| Crystal | Symmetry | Case | Method | Remark | Result | observed |
|---|---|---|---|---|---|---|
| C4H8I4Sn | P-42_1c | +1.5% equibiaxial strain in (110) | optPBE-vdW | - | V/N 20.0 Å3/atom | unstrained C4H8I4Sn (P-421c): volume = 19.25 Å³/atom (298 K, diffraction) |
| ScCuS2O8 | C2/m | - | DFT-PBEsol | doubtful | directionally averaged hole effective mass (harmonic mean) 7.720 m_0 | - |
| CdHg3S4 | P-43m | +3% equibiaxial strain in (110) | hybrid DFT (HSE06) | - | calculated bandgap energy 0.61 eV | - |
| InAlPSb | P3m1 | - | DFT (r2SCAN) | - | calculated bandgap energy 0.00 eV | - |
| Cu3AgAl4O8 | R-3m | - | DFT-PBEsol | - | ΔHf -2.08 eV atom⁻¹ | - |
| C4F6 | R-3m | +2% equibiaxial strain in (0001) | r2SCAN+D3(BJ) | without LO-TO splitting | highest optical phonon frequency at Γ 2386 cm⁻¹ | - |
| U2Ni3Al | P6_3/mmc | uniaxially strained by +2.4% along [11-20] | SevenNet-0 (machine-learned potential) | - | V/N 15.2 Å3/atom | - |
| MnCuCo4Sn2 | P4/mmm | +1.5% biaxial strain in the (001) plane | PBEsol+SOC | - | DOS within ~0.4 eV of EF 0.921 states/eV per atom; largest single-site spin moment (m_max) 3.068 μ_B; magnitude of the largest atomic orbital magnetic moment 0.035 μ_B | - |
| BaNiSnGe2 | I4mm | - | DFT (r2SCAN) | doubtful: it includes the strain energy of another functional's geometry | ΔHf -0.43 eV atom⁻¹ | - |
| Au3Ni5 | I-4m2 | - | DFT (r2SCAN) | doubtful | V/N 13.2 Å3/atom | - |
| K2InBiI6 | R3 | - | rSCAN | - | calculated minimum direct band gap 1.577 eV | - |
| MgCoNi3O8 | R-3m | +1.5% equibiaxial strain in (11-20) | HISS | - | calculated bandgap energy 0.00 eV | - |
| ZrIrSi | Pnma | - | DFT (r2SCAN) | - | DOS within ~0.4 eV of EF 0.501 states/eV per atom; total energy with respect to the P-62m structure -37.24 meV/atom | - |
| SbIn3O6 | P21/m | - | SevenNet-l3i5+D3(BJ) (machine-learned potential) | - | ΔHf -1.47 eV atom⁻¹ | - |
| Na2VS2F | C2/m | [010]–[100] shear strain: +2.25% | DFT-PBEsol | - | net magnetization 0.00 μB per atom | - |
| NbWMoS6 | P3m1 | - | HSE06+D3(BJ) | without LO-TO splitting | highest optical phonon frequency at Γ 489 cm⁻¹ | - |